NaLiCu₂Se₂ in Immm, +2% biaxial strain parallel to (001)
functional: PBE
calculated smallest direct gap: 0.935 eV

TiHf₂SiO₈ in Pm
functional: WC
calculated smallest direct gap: 1.926 eV

Ge₂SSe in Pmn2₁, +1.6% biaxial (010) strain at constant perpendicular cell length
functional: rev-vdW-DF2
calculated smallest direct gap: 1.117 eV
experiment: unstrained Ge2SSe (alloy, Pnma): smallest direct gap 1.38 eV (polarised absorption and photoreflectance)

Cd5S2Se2Te in I-4m2, -4.5% uniaxial strain along [001], other dimensions held
functional: r2SCANh
calculated smallest direct gap: 1.704 eV